{"formula": "alpha-tin", "measured": "bulk modulus = 42.5 GPa (semiconducting form)", "xc": "MACE-MPA-0 (machine-learned potential)", "K_0 [GPa]": 36}
{"formula": "fcc thorium", "case": "started as fcc", "measured": "bulk modulus = 56.9 GPa (298 K)", "xc": "LDA", "K_0 [GPa]": 63}
{"formula": "Cd1 Mn1 Se2", "sg": "R3m", "xc": "PBEsol", "remark": "not the ground state", "K_0 [GPa]": 55}
{"formula": "zirconium silicon selenide", "sg": "P4/nmm", "case": "on the lattice of ZrSiS", "measured": "ZrSiSe (tetragonal P4/nmm): bulk modulus = 80 GPa (298 K, Birch-Murnaghan fit, B0' = 16, high-pressure synchrotron XRD)", "xc": "MACE-MPA-0 (machine-learned potential)", "K_0 [GPa]": 210}
{"formula": "SnGe7Si4", "sg": "Cm", "xc": "GFN1-xTB (tight binding)", "K_0 [GPa]": 72}
{"formula": "Cd6 Se5 Te1", "sg": "P3m1", "xc": "SevenNet-0 (machine-learned potential)", "K_0 [GPa]": 42}
{"formula": "alpha-cesium tin iodide", "xc": "AM05", "K_0 [GPa]": 16}
{"formula": "fcc La", "sg": "Fm-3m", "measured": "bulk modulus = 23.1 GPa (fcc)", "xc": "PBE", "K_0 [GPa]": 27}
{"formula": "C4 Si1 Sn3", "sg": "P4̄3m", "xc": "PET-OMat-S (machine-learned potential)", "K_0 [GPa]": 143}
{"formula": "Ag3Sn", "sg": "Pm-3m", "xc": "LDA", "K_0 [GPa]": 116}
{"formula": "Mg2 O5 Zn3", "sg": "Imm2", "xc": "MACE-MPA-0+D3(BJ) (machine-learned potential)", "K_0 [GPa]": 134}
{"formula": "O10 Si3 Zr2", "sg": "C2", "xc": "MACE-MPA-0 (machine-learned potential)", "K_0 [GPa]": 47}
{"formula": "Ba1 S1 Sb2 Ti2", "sg": "P4/mmm", "xc": "PET-OMat-S (machine-learned potential)", "K_0 [GPa]": 58}
{"formula": "Mn3 N1 Pt1", "sg": "P4̄m2", "xc": "PET-OMat-S (machine-learned potential)", "remark": "doubtful", "K_0 [GPa]": 162}
{"formula": "cadmium sulfide", "sg": "P6₃mc", "case": "on the lattice of CdSe", "measured": "unstrained CdS (P63mc): bulk modulus = 62 GPa", "xc": "PBE+rVV10L", "K_0 [GPa]": 29}
{"formula": "Bi1 Ni1 Y1", "sg": "F4̄3m", "case": "on the lattice of YPtBi", "xc": "PBE", "K_0 [GPa]": 46}